First-principles data

Si3As5 (space group C2/m), without spin polarization / r²SCAN+rVV10 / volume 24.5 Å³ per atom
YCrNbO7 (space group P21/c) / r²SCAN+rVV10 / volume 13.5 Å³ per atom
Co5Ni2In11 (space group C2) / r²SCAN / volume 18.1 Å³ per atom
yttrium sesquioxide (Y2O3) (space group R-3c), without spin polarization / r²SCAN+U / volume 14.6 Å³ per atom; vs experiment: Y2O3 (Ia-3): volume = 14.87 Å³/atom (diffraction)
La3Rh2Pt (space group P63/mmc) / r²SCAN / volume 25.4 Å³ per atom
Pa2GeS (space group P63/mmc) / r²SCAN / volume 23.1 Å³ per atom
LaMg2MnGaP4 (space group P3m1) / r²SCAN+rVV10 / volume 20.9 Å³ per atom
LiScCrAs2 (space group Pnma) / r²SCAN+rVV10 / volume 18.2 Å³ per atom
Rb3K11(Se3)(PO4)4 (space group P1) / r²SCAN / volume 18.8 Å³ per atom
manganese silicon nitride (MnSiN2) (space group I-42d) / r²SCAN / volume 10.6 Å³ per atom; vs experiment: MnSiN2 (Pna21): volume = 10.83 Å³/atom (diffraction)
Cs2Ti2NbTe5 (space group P-6m2) / r²SCAN / volume 30.6 Å³ per atom
Pt2Os3O7 (space group Pnma) / r²SCAN / volume 11.6 Å³ per atom
Ti7Ge (space group C2/m), without spin polarization / r²SCAN / volume 16.7 Å³ per atom
CaLaCuMnO6 (space group Pc) / r²SCAN+rVV10 / volume 10.9 Å³ per atom
BaScAlTe4 (space group I-4) / r²SCAN+rVV10 / volume 36.5 Å³ per atom
Mn2SnSiO6 (space group I-42d) / r²SCAN+U+rVV10 / volume 11.3 Å³ per atom
BaSbSe2S (space group P21/c) / vdW-DF-cx / volume 27.6 Å³ per atom
WCuSi2 (space group C2/m) / r²SCAN / volume 12.9 Å³ per atom
SrCdAlF7 (space group Pnma) / r²SCAN+rVV10 / volume 13.2 Å³ per atom
CrRuO5 (space group P-421m) / r²SCAN+rVV10 / volume 11.0 Å³ per atom
Mg3Ga2O4 (space group R-3m) / r²SCAN / volume 12.0 Å³ per atom
Be2V(PO4)2 (space group P21/c) / r²SCAN+U / volume 10.1 Å³ per atom
CrGe3 (space group P42/mnm) / r²SCAN / volume 16.9 Å³ per atom
ordered In0.5Al0.5Te (space group P3m1) / optB86b-vdW / volume 33.9 Å³ per atom